Mg2GaAl3O8 (R3m), +2.4% biaxial strain in the (10-10) plane, other dimensions held by evGW0@r2SCAN => theoretical smallest direct gap 6.218 eV
Ag2GeS3 (Cmc2_1, no. 36), (100) biaxial strain, ε∥ = +2.4%, ε⊥ = 0 by GW (G0W0 from r2SCAN) => theoretical smallest direct gap 1.703 eV; vs experiment: unstrained Ag2GeS3 (Cmc21): smallest direct gap 2.13 eV (powder, UV-vis diffuse reflectance)
GaAlZn2Ag2Se6 (P1, no. 1), ε_[010] = -1.5%, uniaxial by r2SCAN+D3(BJ) => theoretical smallest direct gap 0.919 eV
orthorhombic barium disilicide by r2SCANh => theoretical smallest direct gap 1.590 eV; vs experiment: BaSi2 (Pnma): smallest direct gap 1.39 eV (film, 500 nm, 295 K, direct absorption edge from photocurrent spectrum)
Cs2RbAsF6 (Fm-3m) by HSEsol => theoretical smallest direct gap 5.769 eV, median energy of the optical transitions 13.42 eV
wurtzite-stannite copper zinc germanium selenide by r2SCAN => theoretical smallest direct gap 0.205 eV; vs experiment: Cu2ZnGeSe4 (I-4): band gap 1.38 eV (powder, diffuse reflectance)
Ti2SSeTe2 (R3m, no. 160) by HSE03+SOC => theoretical smallest direct gap 0.976 eV
β-gallium selenide (P6_3/mmc, no. 194), ε_[0001] = +1%, uniaxial by HSE06+D3 => theoretical smallest direct gap 2.019 eV, median energy of the optical transitions 5.861 eV, energy relative to the unstrained cell 0.118 meV/atom, uniaxial stress, positive in tension 0.183 GPa; vs experiment: unstrained GaSe (P63/mmc): smallest direct gap 1.97 eV (powder, diffuse reflectance)
Pt2K2RbCsTe4 (C2, no. 5), +0.5% (010) biaxial strain by DD-r2SCANH+SOC => theoretical smallest direct gap 2.370 eV
ZnCd3S3Te (P3m1, no. 156), ε_[11-20] = -2%, uniaxial by HSE06 => theoretical smallest direct gap 0.510 eV
anatase TiO2 (I41/amd), -1% biaxial strain in the (001) plane by WC => theoretical smallest direct gap 2.499 eV; vs experiment: unstrained TiO2 (anatase, I41/amd): smallest direct gap 3.5 eV
BaCaPb intermetallic (Pnma, no. 62) by HSE06 => theoretical smallest direct gap 0.681 eV